Simulation summary

At the HSE level, SnHg3ZnTe5 (R3m) shows a volume of 36.0 Å³ per atom.
At the r²SCAN level, TaNbCo6Al4 (I4/mmm) shows a volume of 12.1 Å³ per atom.
According to PET-OMat-S (machine-learned potential), PRuSe (P21/c) (+0.75% biaxial strain in the (001) plane) has a volume of 16.8 Å³ per atom.
According to WC, LaAsO4 (I41/a) has a volume of 13.3 Å³ per atom.
According to SevenNet-0 (machine-learned potential), O3-NaO2Ti has a volume of 10.9 Å³ per atom.
According to BLYP, cubic mercuric telluride (F-43m) (at 4 GPa) has a volume of 35.6 Å³ per atom. In experiments on HgTe (F-43m) at ambient pressure, the volume is 33.70 Å³/atom (diffraction).
At the PET-OMat-S (machine-learned potential) level, RhIr4Al5 (P4/mmm) shows a volume of 13.7 Å³ per atom.
At the TM level, AgCd (P4/mmm) shows a volume of 18.2 Å³ per atom. When AgCd (Pm-3m) is measured, the volume is 18.46 Å³/atom (diffraction).
According to bond-order (force field), zinc-blende CdSe (F-43m) (+3% uniaxial strain along [110]) has a volume of 27.9 Å³ per atom. When unstrained CdSe (P63mc) is measured, the volume is 28.05 Å³/atom (diffraction).
At the MACE-MPA-0 (machine-learned potential) level, MgScHf (P4/nmm) shows a volume of 23.1 Å³ per atom.
At the r2SCAN+D3(BJ) level, Br2Cl4PdSe2 (P-1) (at 2 GPa) shows a volume of 25.0 Å³ per atom.
According to r2SCAN+rVV10, Cu4NiRh2 (I4/mmm) has a volume of 13.3 Å³ per atom.
According to GGA-PBEsol, CdCs2S2 (Ibam) (-1.6% biaxial strain in the (010) plane) has a volume of 33.1 Å³ per atom.
At the r2SCAN+D3(BJ) level, GeSi3Sr2 (Pmm2) shows a volume of 23.5 Å³ per atom.
At the MACE-MPA-0+D3(BJ) (machine-learned potential) level, Si2SeS3 (P21) shows a volume of 24.3 Å³ per atom.
At the r²SCAN level, Cu2GaMg (Fm-3m) shows a volume of 13.7 Å³ per atom.
According to GGA-PBEsol, W (P6/mmm) has a volume of 16.1 Å³ per atom. In experiments on W (Im-3m), the volume is 15.85 Å³/atom (diffraction).
At the r2SCAN+D3(BJ) level, H4SnN2F2 (C2/m) shows a volume of 9.3 Å³ per atom. In experiments on H4SnN2F2 (C2/m), the volume is 9.46 Å³/atom (293 K, diffraction).
At the HSE level, H4PdSr (Immm) shows a volume of 12.5 Å³ per atom.
At the HISS level, Ba4Pt (P2/m) shows a volume of 56.0 Å³ per atom.
At the SCAN+rVV10 level, Cr4TaTi (F-43m) (+1% biaxial strain in the (110) plane) shows a volume of 13.3 Å³ per atom.
According to SOGGA, AlMoPt6 (P4/mmm) has a volume of 14.7 Å³ per atom.
At the PET-OMat-S (machine-learned potential) level, Au2SnSb (R-3m) (-0.75% biaxial strain in the (11-20) plane) shows a volume of 23.6 Å³ per atom.
At the DFT-LDA level, WC-type SeZr (P-6m2) shows a volume of 19.1 Å³ per atom.